First-principles data

With HSE06, we obtain for Si5GeSn4 in I-4m2 a formation energy of 0.1 eV/atom.

Calculations on SnGe3Se2Te2 in Cm with LDA (remark: doubtful: it includes the strain energy of another functional's geometry) yield a formation energy of -0.2 eV/atom.

Calculations on PrNiO3 in R-3c with MS1 (remark: doubtful: it includes the strain energy of another functional's geometry) yield a formation energy of -2.4 eV/atom.

Calculations on Ta2WNbP4 in P-6m2 with PBEsol yield a formation energy of -0.9 eV/atom.

Calculations on Zn3Ga2O6 in R3m with r2SCAN yield a formation energy of -1.8 eV/atom.

Calculations on Sr2AlAsO6 in Fm-3m with r2SCAN yield a formation energy of -2.7 eV/atom.

With BEEF-vdW, we obtain for D022 titanium trialuminide in I4/mmm a formation energy of -0.4 eV/atom. In experiments on TiAl3 (I4/mmm), the formation enthalpy is -148 kJ/mol (at 298 K, by direct reaction calorimetry).

Calculations on GeSiO4 in Cc with HSE06 (remark: doubtful: it includes the strain energy of another functional's geometry) yield a formation energy of -2.3 eV/atom.

With PBEsol, we obtain for Rh4NiIrAl6 in I4/mmm a formation energy of -1.0 eV/atom.

Calculations on calcium selenate (CaSeO4) in I41/amd with r2SCAN+rVV10 yield a formation energy of -1.9 eV/atom. When CaSeO4 (phase not stated) is measured, the formation enthalpy is -1.935 eV/atom.

Calculations on Ag2PbSnS2Se2 in C2 with WC (remark: doubtful: it includes the strain energy of another functional's geometry) yield a formation energy of -0.3 eV/atom.

Calculations on LaPtBiO6 in P312 with MACE-MPA-0 (machine-learned potential) yield a formation energy of -1.7 eV/atom.

With PBEsol, we obtain for Si5Ge in I-4m2 a formation energy of 0.0 eV/atom.

Calculations on Zr3TiSe8 in Cm with MACE-MPA-0 (machine-learned potential) yield a formation energy of -1.2 eV/atom.

Calculations on Mg5CdPt4Au2 in I4/mmm with PBEsol yield a formation energy of -0.7 eV/atom.

Calculations on Au2CdGeSe2S2 in P1 with r2SCAN yield a formation energy of -0.3 eV/atom.

With WC, we obtain for RuSe2 in P42/mnm a formation energy of -0.1 eV/atom. In experiments on RuSe2 (Pa-3), the formation enthalpy is -175.3 kJ/mol (298.15 K, weighted average of second- and third-law evaluations, selenium vapour pressure).

With r2SCAN-L, we obtain for Y4Se3S in Pm-3m a formation energy of -1.9 eV/atom.

With GAM, we obtain for K3BrCl2F6 in C2/m (remark: doubtful: it includes the strain energy of another functional's geometry) a formation energy of -1.7 eV/atom.

Calculations on Sn5S2Te3 in Cm with PBEsol+SOC (remark: doubtful: it includes the strain energy of another functional's geometry) yield a formation energy of -0.3 eV/atom.

Calculations on Mg7ZnGe4 in P-43m with HSE06 yield a formation energy of -0.3 eV/atom.

Calculations on SnSi3 in Pmmn with HSE06 yield a formation energy of 0.1 eV/atom.

Calculations on HgB2C8As8 in P-3m1 with rVV10 yield a formation energy of 1.2 eV/atom.

Calculations on CoSi2 in I4/mcm with LDA yield a formation energy of -0.5 eV/atom. Experiment gives CoSi2 (Fm-3m) a formation enthalpy of -103 kJ/mol.

Calculations on PdAuAgIn in Pmmm with PBEsol yield a formation energy of -0.3 eV/atom.

Calculations on Mg2SbN in R-3m with LDA yield a formation energy of -0.9 eV/atom.

Calculations on Zr2CN in R-3m with LDA yield a formation energy of -1.6 eV/atom.

With r2SCAN, we obtain for Ba4PbTe5 in I4/mmm a formation energy of -1.8 eV/atom.

Calculations on HfScZnGa in F-43m with RPA@r2SCAN yield a formation energy of -0.4 eV/atom.

Calculations on Mo2ReS5Te in Cm with LDA yield a formation energy of -0.8 eV/atom.

Calculations on Cs2CaCl2I2 in I4/mmm with PBEsol yield a formation energy of -2.1 eV/atom.

Calculations on Pt4Cu3 in R3 with PBEsol yield a formation energy of -0.1 eV/atom.